Computed values

HSE06 predicts that a (0001)-oriented surface of ZnCu2Mg4 [R-3m] (21.1 Å thick) (remark: doubtful: it includes the strain energy of another functional's geometry) has a surface energy of 0.85 J/m².
DD-r²SCANH gives tetragonal sodium tetrahydridoborate [P42/nmc] a theoretical largest energy gap near the Fermi level of 9.573 eV and a theoretical ε(lowest unoccupied) − ε(highest occupied) of 9.573 eV.
PBEsol gives a (001)-oriented surface of TaHf4N4 [I4/m] (6.8 Å thick) a DOS within ~0.2 eV of E_F of 0.475 states/eV per atom.
r²SCAN+SOC predicts that the (100) surface of CaAuCuGe2 [I-4m2] (4.2 Å film) has an electron work function of 3.70 eV.
HISS gives Sn3Au6Pd7 [P4/mmm] a DOS within ~0.4 eV of E_F of 0.281 states/eV per atom.
HISS predicts that CoY6Br10 [P-1] has a maximum spin magnetic moment on a single atom of 1.430 Bohr magnetons.
r2SCAN predicts that SnPt5 [C2/m] has a formation enthalpy of -0.23 eV atom⁻¹.
PET-MAD-S 1.6+D3(BJ) (machine-learned potential) gives Hg2Cu4Si2Te5S3 [P1] a VRH shear modulus G of 19.77 GPa, a Hill Young's modulus E_H of 52.90 GPa, a highest phonon frequency at q = 0 for the cell used in the calculation of 476.3 cm⁻¹, a mixing enthalpy with respect to Pmn21 Cu2HgSiS4 and Pmn21 Cu2HgSiTe4 of 33.02 meV atom⁻¹, a Hill-averaged Poisson ratio of 0.338 and a polycrystalline longitudinal elastic wave velocity v_l of 3.615 km/s.
LDA predicts that substitutional Sb on the S site (Sb_{S}) in TiCu2AgS4 [I-42m] (1 in every 16 substituted) (remark: doubtful: it includes the strain energy of another functional's geometry) has an energy of substitution of 1.51 eV.
HSE06 gives MgCd5STe5 [P3m1] a theoretical largest energy gap near the Fermi level of 1.587 eV and a theoretical ε(lowest unoccupied) − ε(highest occupied) of 1.587 eV.
DD-RSH-CAM predicts that Ga3In3Se5Te [P3m1] has a theoretical largest energy gap near the Fermi level of 1.323 eV and a theoretical ε(lowest unoccupied) − ε(highest occupied) of 1.323 eV.
r2SCAN gives a (100)-oriented surface of MnSrGe [P4/nmm] (4.0 Å thick) (remark: doubtful) an electron work function of 3.39 eV.
PBEsol gives a (001) film of CsAuTe (about 14 Å thick, with K for the outermost Cs) an electron affinity of 2.91 eV.
r2SCAN predicts that the (010) surface of Ba2GeO2Te2 [P21/m] (9.6 Å film) has a valence band maximum below the vacuum level of 5.09 eV.
r²SCAN+D3(BJ)-ATM gives Zr3As2 [Pnma] a formation enthalpy of -1.24 eV atom⁻¹.
HSE06 gives a (0001)-oriented surface of cobalt metal [P6/mmm] (10.4 Å thick) (remark: doubtful: the run may have ended in a false, metastable or unconverged electronic or spin state) an electron work function of 4.08 eV. Experimentally, Co (hcp, P63/mmc) has a work function of 5.1 eV ((0001) face, 300 K, photoemission).